Calculated properties

| Compound | Space group | System | Theory | Remark | Result | experiment |
|---|---|---|---|---|---|---|
| alpha-Al2O3 | - | Cl–C defect pair (Cl_O–C_Al) | PBE0 | C_Al–Cl_O can rearrange into a lower defect | binding energy (positive if bound) for C_Al^{+} + Cl_O^{+} → (C_Al–Cl_O)^{2+} 0.81 eV; binding energy (positive if bound) for C_Al^{0} + Cl_O^{+} → (C_Al–Cl_O)^{+} 1.48 eV; binding energy (positive if bound) for C_Al^{-} + Cl_O^{+} → (C_Al–Cl_O)^{0} 1.81 eV | - |
| Ti3Ni4(10-11) surface | R-3 | Ni termination above Ti2Ni and, on the other side, Ni termination above Ti | r²SCAN | - | surface energy γ̄ (mean of top and bottom surfaces) 2.34 J/m2; directionally averaged mean tensile surface stress f 2.0 N/m | - |
| baddeleyite (ZrO2) | - | N–F defect pair (N_O–F_O) | r²SCAN | - | binding energy (positive if bound) for F_O^{+} + N_O^{2+} → (F_O–N_O)^{3+} -0.23 eV; binding energy (positive if bound) for F_O^{+} + N_O^{-} → (F_O–N_O)^{0} 0.31 eV | - |
| Sr3WO6 | P2_1/c | Ho on the Sr site (Ho_Sr), site 2a at 0 0 0 | r2SCAN with HSE06 band edges | further charges may be stable; 4f levels left out | (+/0) CTL above the VBM 3.83 eV; (+/0) CTL below the CBM 0.70 eV | - |
| Na2Pd(NO3)4(001) surface | P2_1/c | half a plane of O termination above O, N, O, half a plane of O and Na | r²SCAN | - | shift of the outer O atoms toward the vacuum, relative to the slab midplane -0.19 angstrom | - |
| Hf3N4 | C2/m | Zr on the Hf site (Zr_Hf), site 4i at 0.23 0 0.73, in the growth that favours it most | r2SCAN with HSE06 band edges | - | formation energy (EF = Eg/2) 0.20 eV | - |
| CdZn3Te4 | P-43m | self-trapped hole (STH) | r2SCAN+rVV10 | no self-trapped carrier was found | self-trapping energy 0.00 eV | - |
| zinc-blende GaAs | F-43m | Ga on As's site next to In on Ga's site | r²SCAN | - | (+/0) CTL above the VBM -0.01 eV; (0/-) CTL above the VBM 0.30 eV; (-/2-) CTL above the VBM 0.72 eV | - |
| MgSnGe2Cl8 | P-1 | - | r2SCAN+rVV10 | - | depth of the monolayer valence band maximum below the vacuum level 6.34 eV; electron affinity of an isolated layer 3.06 eV; monolayer thickness excluding van der Waals radii 5.61 angstrom; bulk layer spacing d 6.64 angstrom; shortest interlayer contact 2.92 angstrom | - |
| BeZnSi2P4 | I-4 | Si on Be's site | r2SCAN with HSE06 band edges | further charges may be stable | zero-phonon line for hole capture in charge state +1 1.40 eV; structural relaxation energy after a defect of charge +1 captures a hole 0.25 eV; average phonon energy for hole capture in charge state +1 43 meV; lower bound to the Huang-Rhys S factor for hole capture at a centre in charge state +1 5.7; classical hole capture barrier (q = +1) 1.34 eV; free-to-bound emission peak (radiative hole capture, initial q = +1) 1.15 eV | - |
| NaPrTe2 | Fd-3m | Na on Pr's site, in the growth that favours it most | r2SCAN+rVV10 with HSE06 band edges | further charges may be stable | formation energy E_f of the defect with charge 0 for a Fermi level at the top of the valence band 1.63 eV; formation energy E_f of the defect with charge -1 for a Fermi level at the top of the valence band 1.76 eV; formation energy E_f of the defect with charge -2 for a Fermi level at the top of the valence band 2.12 eV | - |
| Mo3S4 | P-1 | - | r²SCAN | - | volume 16.3 Å3/atom | Mo3S4 (R-3): volume 18.99 Å³/atom (diffraction) |
| Cu2ZnSnS4(101) surface | I-42m | half a plane of Zn termination above S | r²SCAN | - | shift of the outer Zn atoms toward the vacuum, relative to the slab midplane -1.11 angstrom | - |
| chalcopyrite ZnSnP2 | I-42d | interstitial Sn, in the growth that favours it most | r2SCAN with HSE06 band edges | - | formation energy E_f of the defect with charge +4 for a Fermi level at the top of the valence band 1.76 eV; formation energy E_f of the defect with charge +3 for a Fermi level at the top of the valence band 2.02 eV; formation energy E_f of the defect with charge +1 for a Fermi level at the top of the valence band 3.28 eV; formation energy E_f of the defect with charge 0 for a Fermi level at the top of the valence band 3.73 eV | - |
| MgZrN2 | R-3m | Li on the Mg site (Li_Mg) | DD-RSH-CAM | - | (0/-) CTL above the VBM 0.00 eV; (0/-) CTL below the CBM 2.23 eV | - |
| GaSb1−xAsx (x = 0.378) | F-43m | randomly substituted solid solution | HSE | - | theoretical energy gap including spin-orbit interaction 0.66 eV; theoretical bowing constant of the band gap 1.13 eV | - |
| WFeP8(0001) surface | P-31c | half a plane of Fe termination above P | r²SCAN | - | surface formation energy 1.40 J/m2 | - |
| beta-Sb2O3 | - | Sn on the Sb site (Sn_Sb) | DD-RSH-CAM | - | (+/0) CTL above the VBM 0.96 eV; (+/0) CTL below the CBM 2.89 eV; (0/-) CTL above the VBM 1.24 eV; (0/-) CTL below the CBM 2.61 eV | - |
| Ag2BeSiTe4 | I-4 | - | r2SCAN+rVV10 | - | shortest Be–Te distance 2.44 angstrom; shortest Si–Te distance 2.54 angstrom; shortest Ag–Te distance 2.76 angstrom | - |
| Y5Ni2Bi(101) surface | I4/mcm | Y termination above Y and Ni and, on the other side, Y termination above Ni | r²SCAN | - | surface energy γ̄ (mean of top and bottom surfaces) 1.07 J/m2; directionally averaged mean tensile surface stress f 0.6 N/m | - |
| Nb(S2)(P2S6) | Cmce | (001) surface, S termination above 2 S | r2SCAN+rVV10 | - | surface formation energy 0.10 J/m2 | - |
| CoSn(BO3)2(10-14) surface | R-3 | 2 O termination above CoSnB2O2, from the bulk band edges | r2SCAN+U | - | E_vac − E_CBM 3.77 eV | - |
| Zn2Si2As3P | C2 | Zn-site vacancy (V_Zn), in the growth that favours it most | r2SCAN with HSE06 band edges | further charges may be stable | formation energy (EF = Eg/2) 1.21 eV | - |
| ScFeSi | Pnma | neutral Fe-site vacancy (V_Fe), Fe-rich | r²SCAN | - | energy of formation 1.87 eV | - |
| rock-salt MgO | - | Ti–F defect pair (Ti_Mg–F_O) | HSE | - | (3+/2+) CTL above the VBM 2.56 eV; (3+/2+) CTL below the CBM 3.98 eV; (2+/+) CTL above the VBM 4.25 eV; (2+/+) CTL below the CBM 2.29 eV; (+/0) CTL above the VBM 6.23 eV; (+/0) CTL below the CBM 0.31 eV | - |
| CeB2O4Cl(011) surface | P-1 | O termination above BO | r2SCAN+U | - | surface energy γ̄ (mean of top and bottom surfaces) 0.49 J/m2; energy of filled surface states above the top of the valence band 0.54 eV; directionally averaged mean tensile surface stress f -0.4 N/m | - |
| CaTiTeO6 | P312 | O-site vacancy (V_O) | r2SCAN with HSE06 band edges | further charges may be stable | (2+/0) CTL above the VBM 2.20 eV; (2+/0) CTL below the CBM 2.10 eV | - |
| MgZn3O4 | Pmn21 | Tm on Zn's site, site 4b at 0.25 0.33 0.5, in the growth that favours it most | r2SCAN with HSE06 band edges | - | formation energy (EF = Eg/2) -0.09 eV | - |
| CsMgBr3 | P63/mmc | (10-10) surface, ending in CsBr over 2 Br, from the bulk band edges | r2SCAN+rVV10 | - | E_vac − E_CBM 1.03 eV | - |
| NbS | P-6m2 | dilute Ca solute on Nb's site | r²SCAN | - | solution energy E_sol at solute saturation 1.52 eV; volume change 9.3 Å³ per solute atom | - |
| Ba2SiSe4 | P2_1/m | Si self-interstitial (Si_i) | r2SCAN+rVV10 with HSE06 band edges | - | zero-phonon line for hole capture in charge state +1 1.65 eV; structural relaxation energy after a defect of charge +1 captures a hole 0.95 eV; average phonon energy for hole capture in charge state +1 14 meV; classical hole capture barrier (q = +1) 0.13 eV; free-to-bound emission peak (radiative hole capture, initial q = +1) 0.70 eV; emission bandwidth at 300 K for hole capture by a center of charge +1 0.53 eV | - |
| MgSi(P1−xAsx)2 (x = 0.6335) | I-42d | randomly substituted solid solution | r²SCAN | - | ΔE_mix 3.9 meV atom⁻¹; interaction parameter Ω 0.034 eV per shared site; theoretical density 3.15 g/cm3; (V − V_Vegard)/V_Vegard -0.1 % | - |